When TiZrBa2O6 (#123) (+2.4% strain applied along the [100] axis) is calculated with rigid-ion Morse (force field), the ΔE vs. the undeformed cell is 6.192 meV per atom and the uniaxial stress (+ tensile, − compressive) is 5.944 GPa.

When Fe11Ni (P-6m2) is calculated with GGA-PBE (remark: doubtful), the maximum site-projected spin moment is 1.530 Bohr magnetons.

When a sheet of Sb2SeTe2 (+4.8% biaxial strain in its plane) is calculated with PET-MAD-S 1.6 (machine-learned potential), the ΔE vs. the undeformed cell is 29.55 meV per atom and the average in-plane stress (tensile positive) is 2.923 N/m.

When IrRu2Ti (#123) is calculated with r²SCAN, the DOS within ~0.2 eV of EF is 1.004 states/eV per atom and the Fermi-surface average of vF is 3.711 10⁵ m/s.

When zinc-blende GaAs (F-43m) (-1.5% biaxial strain in the (001) plane) is calculated with Tersoff (force field), the frequency of the lowest Γ-point optical mode (negative values denote imaginary frequencies) is 355.8 cm-1.

We ran GGA-PBEsol on Tl3ClBr2 (#187) (+2.4% biaxial strain parallel to (0001)) and found that its me* is 0.29 m_e.

When NiIr2TiSi4 (#6) is calculated with GGA-PBE, the DOS within ~0.2 eV of EF is 0.561 states/eV per atom.

We ran PBE0 on Sc2S2Se (#119) and found that its computed E_gap is 1.97 eV.

When NiHfSi2 (#31) (+1.5% strain applied along the [100] axis) is calculated with GGA-PBE, the atomic volume is 14.3 A^3/atom.

We ran r²SCAN on LaBa2SbO6 (#12) and found that its ΔEf is -2.86 eV atom⁻¹.

We ran GGA-PBE on wüstite (FeO) (starting from the I4/mmm structure) and found that its DOS within ~0.2 eV of EF is 0.624 states/eV per atom, its Fermi-surface average of vF is 3.147 10⁵ m/s, its spin polarization ratio near the Fermi energy is -95.82 % and its maximum site-projected spin moment is 3.585 Bohr magnetons. Measurements on FeO (Fm-3m) find an ordered moment of 4.03 μB (for Fe, for the composition Fe₀.₉₉O, at 8 K, by neutron diffraction, on a powder).

When InSb-I is calculated with GGA-PBE, the bulk modulus K is 37 GPa. When it is measured, the bulk modulus is 47 GPa (zincblende).

We ran GGA-PBE on TaScB4 (#47) (-0.5% biaxial strain parallel to (001)) and found that its longest center-to-vertex distance in the B coordination polyhedron is 1.813 Å and its strain along the (001) plane normal is 0.153 %.

We ran HSE on GaFe3O6 (R3) (on the lattice of InFe3O6) and found that its net magnetic moment μ is 0.50 μB/atom.

We ran MEAM (force field) on hcp Mg (#194) (at p = 4 GPa) and found that its frequency of the lowest Γ-point optical mode (negative values denote imaginary frequencies) is 150.3 cm-1.

When CoRh (#187) (+1% biaxial strain parallel to (0001)) is calculated with GGA-PBEsol, the strain along the (0001) plane normal is -0.577 %.

When CuAgO4 (#74) (+2% strain applied along the [010] axis) is calculated with DFT-LDA, the computed E_gap is 0.00 eV.

When Pt4S3Se3Te2 (#156) is calculated with PBE+D3(BJ), the DOS within ~0.4 eV of EF is 0.581 states/eV per atom.

When SnZnPAs (#24) is calculated with GGA-PBEsol, the shear sound speed (polycrystalline) is 2.670 km s⁻¹ and the ΘD (elastic) is 308.4 K.

When Pt4GeSi3 (Pm) is calculated with PET-OMAD-S (machine-learned potential) (remark: without LO-TO splitting), the highest-frequency Γ mode without LO–TO splitting is 401 cm-1.

When AlScN2 (#8) is calculated with r²SCAN, the cell parameter a is 10.04 Å, the b is 3.022 Å, the cell length c is 8.683 Å, the ρ is 4.191 g cm⁻³, the avg. NN distance rNN is 2.082 Å and the β (conventional cell) is 115.5 °.

We ran GGA-PBE on CuAu-I-type PdMn ([100], [001] shear strain component = +3%) and found that its net magnetic moment μ is 0.00 μB/atom.

We ran GFN1-xTB (tight binding) on Si3C2Ge (#156) (at p = 20 GPa) and found that its DOS within ~0.4 eV of EF is 0.145 states/eV per atom.

When Na3Cl2Br (#187) (+3% biaxial strain parallel to (0001)) is calculated with r²SCAN, the ΔE vs. the undeformed cell is 6.149 meV per atom and the mean in-plane stress (negative in compression) is 1.644 GPa.